Simulation summary

[DFT (PBEsol)] Li3TaTe4 [P-43m, cubic]: hole mass (harmonic mean over directions) = 1.134 m_e, shear modulus (Hill average) = 3.27 GPa, Young's modulus (Hill average) = 8.61 GPa, elastic constant C11 = 20.22 GPa, elastic constant C12 = 1.52 GPa
[hybrid DFT (HSE06)] ordered Ba1.5Sr0.5PbS4 [C2, monoclinic], cell parameters taken from Ba3SrSn2S8: calculated band gap = 2.63 eV
[DFT (r2SCAN)] ZrVW2N2 [Amm2, orthorhombic]: calculated band gap = 0.00 eV
[PET-OMat-S (machine-learned potential)] B19 NbPt, shear strain of +3.6% between the [010] and [001] directions (remark: without LO-TO splitting): highest zone-center phonon frequency = 197 cm-1
[hybrid DFT (HSE06)] Cd2Ge2AsP3 [C2]: hole mass (harmonic mean over directions) = 0.180 m_e, energy of mixing from CdGeP2 and CdGeAs2 in the I-42d structure = 3.348 meV/atom
[r²SCAN+D3(BJ)-ATM] YLuGa2Te6 [Cm]: volume = 33.7 Å³/atom
[HSE03] La4Al2O [I4/mmm, tetragonal], cell parameters taken from La4Ga2O: density of states within about 0.2 eV of the Fermi level = 0.627 states/eV per atom
[hybrid DFT (HSE06)] BaGeF6 [R-3m, rhombohedral]: formation energy = -3.25 eV/atom
[DFT (PBEsol)] SrPbWO6 [P312, trigonal]: hole mass (harmonic mean over directions) = 4.500 m_e, shear modulus (Hill average) = 31.05 GPa, Young's modulus (Hill average) = 82.81 GPa, elastic constant C11 = 178.3 GPa, elastic constant C12 = 109.9 GPa
[EAM (force field)] WPd3 [I4/mmm, tetragonal], +2% uniaxial deformation along [110], cell otherwise fixed: lowest optical phonon at the zone centre (negative if imaginary) = 111.9 cm⁻¹
[DFT (LDA)] L12 Mn3Ge: density of states within about 0.2 eV of the Fermi level = 1.469 states/eV per atom, mean Fermi velocity = 1.357 10⁵ m/s, spin polarisation near the Fermi level = -32.80 %, largest spin moment on one atom = 2.282 μB; vs lab value: ordered moment = 0.87 μB (powder, for Mn, saturation magnetisation per Mn)
[CHGNet 0.3.0 (machine-learned potential)] ordered Ta0.5Nb0.5PtPd4 [C2/m, monoclinic], uniaxially strained by +3% along [100] (remark: without LO-TO splitting): highest zone-center phonon frequency = 150 cm-1